compound & symmetry & case & method & remark & result & lab value \\
\hline
ordered Cd0.5Zn0.5S & P-4m2 & - & RPBE & - & effective mass of electrons 0.15 m₀ & - \\
KNa2CuO2 & I4mm & at 12 GPa & DFT (LDA) & - & volume per atom 13 Å3/atom & - \\
ordered Sc0.5Al0.5N & P-4m2 & - & DFT-PBEsol & - & volume per atom 12 Å3/atom & - \\
KO3Br & R3m & +2.4% biaxial strain in the (0001) plane & DFT-r2SCAN & - & volume per atom 17 Å3/atom & unstrained KO3Br (R3m): volume = 16.95 Å³/atom (diffraction) \\
Rh & Fm-3m & at 5 GPa & DFT-PBEsol & - & volume per atom 13 Å3/atom & Rh (Fm-3m) at ambient pressure: volume = 13.75 Å³/atom (diffraction) \\
Mg4Ag4Bi3Sb & P-43m & - & PET-OMAD-S (machine-learned potential) & - & E_form -0.2 eV atom⁻¹ & - \\
Zr3V & Fm-3m & - & DFT-PBEsol & doubtful: the cell and its end members may not have kept one structure & mixing enthalpy (reference states: V and Zr, both in space group Im-3m) 136.4 meV per atom & - \\
Hf3ScB8 & P6/mmm & - & DFT-PBEsol & - & C33 469.8 GPa; C44 266.4 GPa; maximum zone-centre vibrational frequency of the computational cell 836.2 cm^-1; enthalpy of mixing ΔH_mix from the P6/mmm end members HfB2 and ScB2 -18.07 meV per atom; Poisson's ratio νH in the Hill approximation 0.121; longitudinal sound speed in the polycrystalline material 7.879 km s⁻¹ & - \\
hcp Sc & P63/mmc & - & DFT-PBEsol & without LO-TO splitting & highest optical phonon frequency at Γ 235 cm^-1 & highest zone-centre phonon = 230.5 cm⁻¹ (inelastic neutron scattering) \\
Sc2PC2 & I4/mmm & - & PET-OMAD-S (machine-learned potential) & - & bulk modulus B 147 GPa & - \\
TaSiC2 & P3m1 & - & PET-OMAD-S (machine-learned potential) & - & polycrystalline shear modulus in the Voigt-Reuss-Hill approximation 81.51 GPa; E_Hill 215.3 GPa; C11 347.1 GPa; C12 93.16 GPa; C13 143.1 GPa; C33 351.0 GPa & - \\
TiAgGa2 & I-4m2 & - & PET-OMat-S (machine-learned potential) & - & C44 24.65 GPa; Poisson's ratio νH in the Hill approximation 0.399; longitudinal sound speed in the polycrystalline material 4.028 km s⁻¹; vt (polycrystal) 1.653 km s⁻¹; ΘD (elastic) 217.6 K & - \\
rock-salt RbI & Fm-3m & - & DFT (LDA) & without LO-TO splitting & highest optical phonon frequency at Γ 86 cm^-1 & RbI (Fm-3m): highest zone-centre phonon = 76 cm⁻¹ (film, far-infrared transmission) \\
GaBP2 & P3m1 & +3% biaxial strain in the (0001) plane & DFT-PBEsol & - & polycrystalline shear modulus in the Voigt-Reuss-Hill approximation 73.72 GPa; E_Hill 174.3 GPa; C11 178.5 GPa; C12 36.45 GPa; C13 31.21 GPa & - \\
chalcopyrite CdSiAs2 & - & - & DFT-PBEsol & without LO-TO splitting & highest optical phonon frequency at Γ 381 cm^-1 & - \\
BaAlGeH & P3m1 & +0.8% uniaxial strain along [0001] & DFT-PBEsol & - & polycrystalline shear modulus in the Voigt-Reuss-Hill approximation 39.35 GPa; E_Hill 93.59 GPa; C11 128.2 GPa; C12 30.03 GPa; C13 24.80 GPa & - \\
rock-salt CaTe & Fm-3m & - & PET-MAD-S 1.6 (machine-learned potential) & - & mean phonon thermal conductivity κph at a temperature of 300 K 8.566 W/m·K; average κL at 300 K (isotopically pure) 8.878 W/m·K & - \\
ZrO2 & P4_2/nmc & +1% uniaxial strain along [110] & DFT-PBEsol & - & unit cell dimension a 3.600 angstrom; length of lattice vector c 5.169 angstrom; mass per unit volume 6.108 g/cc; average distance from each atom to its closest neighbor 2.080 angstrom; shortest Zr–neighbor distance in the first coordination shell 2.080 angstrom; maximum distance from Zr to its first-shell neighbors 2.080 angstrom & unstrained ZrO2 (tetragonal, P42/nmc): a = 5.11 Å (face-centred fluorite-type cell), density = 6.05 g/cm³ (ceramic, Y2O3-stabilised (Y-TZP)) \\
zinc-blende ZnS & F-43m & +1% uniaxial strain along [110] & Stillinger-Weber (force field) & - & volume per atom 20 Å3/atom & unstrained ZnS (F-43m): volume = 19.09 Å³/atom (diffraction) \\
ordered In0.5Al0.5N & R3m & - & DFT-r2SCAN & - & calculated smallest direct gap 1.248 eV & In0.5Al0.5N (alloy, wurtzite, P63mc): optical gap = 2.56 eV (film, sputtered on sapphire, degenerate n-type 10^20-10^21 cm-3, Burstein-Moss shifted) \\
Cd2MgS2Se & I-4m2 & - & DFT-PBEsol & - & E_form -0.9 eV atom⁻¹ & - \\
CdCN2 & R-3m & at 5 GPa & HSE06@PBE & - & calculated energy band gap 3.5 eV & - \\
B1 CaSe & - & - & DFT-PBEsol & - & polycrystalline shear modulus in the Voigt-Reuss-Hill approximation 34.66 GPa; E_Hill 85.09 GPa; C11 118.3 GPa; C12 18.92 GPa; C44 27.15 GPa; maximum zone-centre vibrational frequency of the computational cell 198.3 cm^-1 & - \\
Ga4PN3 & P-43m & - & DFT-PBEsol & - & maximum zone-centre vibrational frequency of the computational cell 551.0 cm^-1; enthalpy of mixing ΔH_mix from the F-43m end members GaP and GaN 206.6 meV per atom & - \\